Calculated properties

| formula | symmetry | case | method | result | observed |
|---|---|---|---|---|---|
| HgZn₃Se₃Te | R3m | - | PBE0 | computed smallest direct gap 1.741 eV | - |
| cesium magnesium tin silicide (Cs₄Mg₂SnSi) | Amm2 | - | DFT (PBEsol) | computed smallest direct gap 0.311 eV | - |
| N | Cmcm | at 4.5 GPa | vdW-DF3-opt1 | computed smallest direct gap 6.415 eV | N2 (Pa-3): optical gap = 8.5 eV (film, 6 K, VUV absorption) |
| Cd₆S₅Te | R3 | - | evGW0@r²SCAN | computed smallest direct gap 2.017 eV | - |
| Co8P8Te5Se3 | P1 | - | TPSSh | computed smallest direct gap 1.276 eV | - |
| PbCd2STe2 | Imm2 | +1% biaxial strain in the (001) plane | HSE06 hybrid DFT | computed smallest direct gap 1.887 eV; strain energy per atom 0.533 meV per atom; mean in-plane stress (negative in compression) 0.305 GPa | - |
| Cs2NiBrCl5 | I4mm | +2.4% biaxial strain in the (001) plane, other dimensions held | DFT (PBEsol) | computed smallest direct gap 0.578 eV | - |
| Cs8SeSTe2 | P2/m | - | r²SCAN+rVV10 | computed smallest direct gap 1.989 eV | - |
| sodium lanthanum indium iodide (NaLaIn₂I₆) | R3 | - | AM05 | computed smallest direct gap 2.532 eV | - |
| BaSrPBr | R3m | - | DFT (PBEsol) | computed smallest direct gap 1.295 eV | - |
| C₁₀H₁₀Cl₂CdN₆O₂ | P1̄ | - | HSE06+D3 | computed smallest direct gap 3.972 eV | - |
| NaBa₂O₆Br | Fm3̄m | - | DFT (PBEsol) | computed smallest direct gap 0.822 eV | - |
| WZ InAs | - | +6.75% [0001]/[11̄00] shear strain | HSE06 hybrid DFT | computed smallest direct gap 0.353 eV; strain energy per atom 10.98 meV per atom; stress in shear 1.812 GPa | InAs (wurtzite, P63mc): band gap = 0.48 eV (nanostructure, 10 K, polarized photocurrent spectroscopy) |
| AlOBr | Pmmn | - | rev-vdW-DF2 | computed smallest direct gap 4.496 eV | - |
| MgZn3S3Te | P3m1 | +4.5% shear strain between [0001] and [1-100] | HSE06 hybrid DFT | computed smallest direct gap 1.326 eV | - |
| Pb₅S₂SeTe₂ | I4mm | ε_biax = +0.8% in the (110) plane | HSEsol | computed smallest direct gap 0.928 eV | - |